With r2SCAN, we obtain for Hg3Nb2Se4 (Imm2) a ρ of 8.48 g/cm³, an energy relative to the most stable decomposition products of 8 meV/atom, a cohesive energy per atom of 3.37 eV/atom and a density of states at the Fermi level of 0.31 per eV per atom.
Calculations on MgMn2MoO6 (R3) with r2SCAN yield a magnetic moment per atom of 0.00 μ_B/atom.
With r2SCAN, we obtain for La3Pt3Bi4 (I-43d) a compression modulus of 79 GPa.
With r2SCAN, we obtain for Pd2ZrGa (Fm-3m) a shear modulus of 8 GPa and a Young's modulus of elasticity of 22 GPa.
Calculations on Mn3SeS2 (Immm) with r2SCAN yield a ΔE_f of -1.01 eV/atom.
With PBE, we obtain for ZrCo2B (R-3m) a shear modulus of 40 GPa and a Young's modulus of elasticity of 111 GPa.
Calculations on Hf3Se2S4 (P3m1) with HSE06 yield a calculated minimum vertical gap between the valence and conduction bands of 2.23 eV.
Calculations on NaCd4P3 (R-3m) with HSE06 yield a calculated E_gap of 0.65 eV. Experiment gives NaCd4P3 (R-3m) a band gap of 1.0 eV (nanostructure, diffuse reflectance).
With HSE06, we obtain for Rb3Bi2Br9 (R3) a calculated E_gap of 4.17 eV. Experiment gives Rb3Bi2Br9 (orthorhombic, Pnma) a band gap of 2.62 eV.
Calculations on NiMnS2 (Pmma) with r2SCAN yield a magnetic moment per atom of 0.00 μ_B/atom.
With optB86b-vdW, we obtain for AcPtSb (F-43m) a ρ of 10.50 g/cm³, an energy relative to the most stable decomposition products of 129 meV/atom and a density of states at the Fermi level of 0.01 per eV per atom.
With r2SCAN, we obtain for LiSrGaAs2 (I-4m2) a volume of 21.6 Å3/atom.
With r2SCAN, we obtain for CsNiO2 (C2/c) a magnetic moment per atom of 0.00 μ_B/atom.
With r2SCAN+U+rVV10, we obtain for TiSCl (P1) a ΔE_f of -1.61 eV/atom.
Calculations on LiFeSi2O6 (P21/c) (element: Li) with PBEsol+U+V (each end's U and V by linear response) yield an average potential vs. Li metal for complete Li removal, calculated with PBEsol+U+V of 5.32 V.
With LDA, we obtain for Cs2AgPtCl5 (P4/mmm) a ρ of 5.11 g/cm³.
With r2SCAN, we obtain for CrMnPdPt (P4mm) a ΔE_f of -0.48 eV/atom.
Calculations on Ra2LaBiO6 (P-3m1) with r2SCANh yield a magnetic moment per atom of 0.00 μ_B/atom.
With r2SCANh, we obtain for KAgC2O5 (P1) a volume of 13.5 Å3/atom.
Calculations on Li2PtAs2 (P-3m1) with r2SCAN yield a ρ of 7.14 g/cm³, a cohesive energy per atom of 3.44 eV/atom and a density of states at the Fermi level of 0.19 per eV per atom.
Calculations on Sr2Fe6O11 (P1) with r2SCAN+U yield a magnetic moment per atom of 0.00 μ_B/atom.
Calculations on α-TiNI (Pmmn) with rev-vdW-DF2 yield a calculated E_gap of 0.00 eV.
Calculations on BaCd2Sb2 (P-3m1) with r2SCAN yield a ρ of 6.14 g/cm³, an energy relative to the most stable decomposition products of -64 meV/atom and a cohesive energy per atom of 2.55 eV/atom.
With r2SCAN+U, we obtain for CrMoO4 (Pc) a magnetic moment per atom of 0.67 μ_B/atom.